Crystal & Space group & System & Theory & Remark & Result & measured \\
\hline
trigonal In3Ag4Sc2 & No. 164 & - & r2SCAN & - & field gradient Vzz (Sc) -0.28 ×10²¹ V/m²; field gradient's asymmetry (Sc) 0.00; quadrupole coupling size (Sc) 1.50 MHz; highest NQR line (Sc) 0.321 MHz & - \\
monoclinic Cu4Dy4K2Se9 & No. 12 & - & r2SCAN & - & elastic constant (C44) 26.5 GPa; elastic constant (C55) 27.0 GPa; elastic constant (C66) 34.4 GPa; elastic constant (C15) 4.8 GPa; elastic constant (C25) 0.7 GPa; elastic constant (C35) -2.4 GPa & - \\
triclinic As2Te2S & No. 2 & - & r²SCAN+rVV10 & - & elastic constant (C11) 35.1 GPa; elastic constant (C12) 12.0 GPa; elastic constant (C13) 9.2 GPa; elastic constant (C22) 48.7 GPa; elastic constant (C23) 10.1 GPa; elastic constant (C33) 30.1 GPa & - \\
monoclinic Ti2Li2O5 & No. 12 & - & r2SCAN & - & mean Bader basin volume (Li) 3.3 Å³; mean Bader basin volume (Ti) 7.8 Å³; mean Bader basin volume (O) 17.4 Å³ & - \\
monoclinic RbOH·3H2O & No. 14 & - & r²SCAN+rVV10 & - & electrons per atom (filled shells, Rb 4p) 6.0; band centre from the valence band top (filled shells, Rb 4p) -8.61 eV; electrons per atom (filled shells, O 2p) 5.1; band centre from the valence band top (filled shells, O 2p) -2.56 eV; electrons per atom (filled shells, H 1s) 0.4; band centre from the valence band top (filled shells, H 1s) -5.87 eV & - \\
HfZr2IrAg2Al3 & Amm2 & - & r2SCAN & - & formation energy -0.52 eV per atom & - \\
monoclinic Sn2OF2 & No. 11 & 119Sn Mössbauer effect & r²SCAN+rVV10 & - & mean isomer shift against CaSnO3 or SnO2 3.09 mm/s & - \\
tetragonal RuMoTi6 & No. 139 & - & r2SCAN & - & mean Bader basin volume (Ti) 14.3 Å³; mean Bader basin volume (Mo) 21.6 Å³; mean Bader basin volume (Ru) 23.2 Å³ & - \\
monoclinic C2H8Co3O10S2 & No. 14 & - & HSE06 & - & theoretical least direct gap 4.45 eV & - \\
rhombohedral Ga2Au2Mg2Ca & No. 166 & - & r2SCAN & - & formation energy -0.57 eV per atom & - \\
monoclinic AgZrO5As & No. 15 & - & r²SCAN shifted to the HSE06 gap & - & refractive index at 589 nm (perpendicular to the bc plane) 1.87; refractive index at 589 nm (along b) 1.91; refractive index at 589 nm (along c) 2.01 & - \\
hexagonal GaMg14Sb & No. 187 & - & r2SCAN & - & mean Bader charge (Mg) 0.96 e; mean Bader charge (Ga) -2.81 e; mean Bader charge (Sb) -2.76 e & - \\
tetragonal ordered Mg0.5Hg0.25Zn0.25Se & No. 121 & - & r²SCAN+rVV10 & - & hole mass (in the ab plane) 0.87 m_e; hole mass (along c) 1.0 m_e & - \\
orthorhombic Sn4SrTe5 & No. 71 & - & HSE06 & - & theoretical least direct gap 0.74 eV; theoretical band gap with spin-orbit coupling 0.49 eV; theoretical least direct gap with spin-orbit coupling 0.49 eV & - \\
monoclinic InSr2LiB4O10 & No. 14 & - & r2SCAN & - & hole mass (along b) 7.7 m_e; hole mass (along c) 36 m_e & - \\
monoclinic GdCl4 & No. 12 & - & HSE06 & - & theoretical band gap 4.68 eV & - \\
triclinic C13H17ClN2O3S & No. 2 & - & r²SCAN+rVV10 & - & electron mass (at 15° from a) 8.6 m_e; electron mass (at 18° from [110]) 15 m_e & - \\
monoclinic Pt2Ge5 & No. 15 & - & r2SCAN & - & theoretical band gap with spin-orbit coupling 0.00 eV & - \\
tetragonal InPd2SrSi & No. 129 & - & r2SCAN & metallic, and in good metals electrons carry most of the heat & bulk over shear modulus 3.16; longitudinal sound speed 4.25 km/s; transverse sound speed 2.00 km/s; mean sound speed 2.25 km/s; Debye temperature 245 K; minimum lattice thermal conductivity 0.61 W/(m K) & - \\
monoclinic RhCoSr3O6 & No. 15 & - & r²SCAN+U shifted to the HSE06 gap & - & theoretical onset above band gap 0.13 eV; onset of direct absorption at 10 per μm 1.93 eV; direct absorption at 589 nm 15 per μm; efficiency of an ideal solar cell 0.5 μm thick by direct absorption 22.0 % & - \\
monoclinic C4H14Br2N2O & No. 15 & - & HSE06 & - & theoretical band gap 6.04 eV & - \\
Zr3C & Immm & - & r2SCAN & - & mean Bader charge (Zr) 0.83 e; mean Bader charge (C) -2.49 e & - \\
monoclinic Bi2AuAgBa & No. 11 & - & r²SCAN+rVV10 & - & absorption of a small sphere in water (400 to 700 nm) 16 μm²/μm³; absorption of a small sphere in water (700 to 1350 nm) 6.9 μm²/μm³ & - \\
monoclinic Ga4Pd2Zr3 & No. 12 & - & r2SCAN & - & unscreened plasma energy of free electrons 2.92 eV; least unscreened plasma energy over polarisations 2.39 eV; lowest plasmon 15.73 eV; sunlight absorbed by an opaque piece 45 %; daylight through a 10 nm film 25 %; width of hyperbolic range 0.00 eV & - \\
NaCeIrH6 & F-43m & - & r2SCAN & - & interband ε2 (0.5 eV) 22; interband ε2 (0.75 eV) 6.0; interband ε2 (1 eV) 4.5; interband ε2 (1.25 eV) 5.6; interband ε2 (1.5 eV) 4.2; interband ε2 (2 eV) 4.1 & - \\
orthorhombic GeO2 & No. 70 & - & r²SCAN shifted to the HSE06 gap & - & refractive index at long wavelengths 1.57; electronic permittivity 2.47; refractive index at 589 nm 1.59; birefringence at long wavelengths 0.017; birefringence at 589 nm 0.017; Abbe number 51 & GeO2 (P42/mnm): electronic permittivity = 4.1 (in the basal plane); GeO2 (amorphous): refractive index = 1.616 (at 589 nm); GeO2 (hexagonal, P3121): size of the birefringence = 0.04 \\
Fe2RuRh5 & Pbam & - & r2SCAN & - & volume 13.4 Å³ per atom & - \\
trigonal AlBa3Sb2O9 & No. 164 & - & r2SCAN & - & plasma frequency 2.58 eV; rms Fermi velocity 7.61 ×10⁵ m/s; resistivity times mean free path 56.3 ×10⁻¹⁶ Ω m²; lowest plasma frequency 1.19 eV; highest plasma frequency 3.04 eV; resistivity times mean free path along best axis 40.5 ×10⁻¹⁶ Ω m² & - \\
Cs2Ag2MgBr6 & R-3m & - & r²SCAN+rVV10 & - & volume 33.2 Å³ per atom & - \\
tetragonal Pt4HfCa2Ge3 & No. 115 & - & r2SCAN & - & mean Bader basin volume (Ca) 13.3 Å³; mean Bader basin volume (Hf) 14.4 Å³; mean Bader basin volume (Pt) 24.7 Å³; mean Bader basin volume (Ge) 17.3 Å³ & - \\
orthorhombic FeCaB4 & No. 55 & - & r2SCAN & - & field gradient Vzz (Ca) -0.85 ×10²¹ V/m²; field gradient's asymmetry (Ca) 0.53; quadrupole coupling size (Ca) 0.840 MHz; highest NQR line (Ca) 0.175 MHz; field gradient Vzz (Fe) 4.31 ×10²¹ V/m²; field gradient's asymmetry (Fe) 0.98 & - \\
KYCu2O4 & P4/mmm & - & r²SCAN shifted to the HSE06 gap & - & refractive index at long wavelengths 2.34; electronic permittivity 5.49; refractive index at 589 nm 2.58; birefringence at long wavelengths 0.685; birefringence at 589 nm 0.961; onset of direct absorption at 1 per μm 3.29 eV & - \\